Calculated properties

crystal	space group	measured	theory	cell volume per atom [A^3/atom]
La3Ga3Al2SnO14	P321	-	DFT (r2SCAN)	13
Gd₃SbO₇	Cmcm	-	DFT (r2SCAN)	14
TlTeSe₂	P1̄	-	HSE06+D3	28
Li₄Ba₃Sn₈	C2/m	-	DFT (r2SCAN)	29
ordered MgSn₀.₅Ge₀.₅P₂	I4̄	-	hybrid DFT (HSE06)	23
BaCdO₂	Pnma	volume 16.86 Å³/atom (diffraction)	r2SCAN+rVV10	17
BeCdGe₂P₄	I4̄	-	r2SCAN+rVV10	20
MgSO₄	Cmcm	volume 11.03 Å³/atom (300 K, diffraction)	r2SCAN+rVV10	11
In₆Se₇	P2₁/m	In6Se7 (P21): volume 25.55 Å³/atom (diffraction)	HSEsol	25
SrIrGa₄	Pmma	-	DFT (r2SCAN)	20
FeB-type LaCu	-	-	DFT (r2SCAN)	25
Mn₂CoAl₂B₂	Cmmm	-	DFT (r2SCAN)	10